DFT results

| Compound | Space group | System | Theory | Result | measured |
|---|---|---|---|---|---|
| YPdPb | P-62m, #189 | - | BEEF-vdW | ΔH_f -0.68 eV atom⁻¹ | - |
| gamma-Ni31Si12 | - | - | r2SCAN | mass density 7.82 g/cm³; decomposition energy (negative if stable) 2 meV atom⁻¹; cohesive energy E_c 5.12 eV atom⁻¹; DOS(E_F) 0.57 per eV per atom | density 7.56 g/cm³ (hexagonal, calculated from X-ray lattice constants) |
| ordered CdSe0.8S0.2 | P3m1, #156 | neutral selenium vacancy (V_Se) | r²SCAN+rVV10 | total magnetic moment change ΔM upon vacancy formation 0.00 Bohr magnetons | - |
| Ag8Hg16In7MoSe32 | P1, #1 | - | r²SCAN+rVV10 | ΔH_f -0.31 eV atom⁻¹ | - |
| platinum monosulfide | P42/m, #84 | - | HSE06 | volume per atom 17.1 Å^3/atom | PtS (P42/mmc): volume 18.36 Å³/atom (diffraction) |
| LaGeSe3 | P21/c, #14 | - | r²SCAN+rVV10 | volume per atom 26.6 Å^3/atom | - |
| Co2VAl | Fm-3m | - | the study of a magnetic slab (r²SCAN) | surface moment enhancement Δm of the element with the largest magnetic moment -0.04 Bohr magnetons | - |
| Fe6ZnInN2 | C2/m, #12 | - | r²SCAN+rVV10 | incompressibility 164 GPa | - |
| Ti3Se3S(30-31) slab | P63/m, #176 | - | r2SCAN | E_vac − E_F 4.40 eV | - |
| Ca4Sb2Te | I-42d, #122 | - | r²SCAN+rVV10 | magnetization M 0.00 μ_B/atom | - |
| Cu7AuP8N16 | I-4, #82 | - | B3LYP | ΔH_f -0.06 eV atom⁻¹ | - |
| ScAsS | Pnma, #62 | - | r²SCAN+rVV10 | mass density 4.67 g/cm³; cohesive energy E_c 5.01 eV atom⁻¹; DOS(E_F) 0.008 per eV per atom | - |
| orthorhombic perovskite calcium titanium oxide | - | - | r2SCAN | volume per atom 11.1 Å^3/atom | volume 11.18 Å³/atom (298 K, diffraction) |
| TiBe8Sn7As12P4(210) slab | P1, #1 | - | r2SCAN | γ_surf 0.87 J/m^2 | - |
| MnFeCo6 | Amm2, #38 | hydrogen interstitial (H_i) | r2SCAN | binding energy of an extra hydrogen atom to the host lattice -0.52 eV; ΔV on adding one H atom 2.6 Å3 | - |
| Hf3BN2(105) slab | Immm, #71 | - | r2SCAN | E_vac − E_F 2.86 eV | - |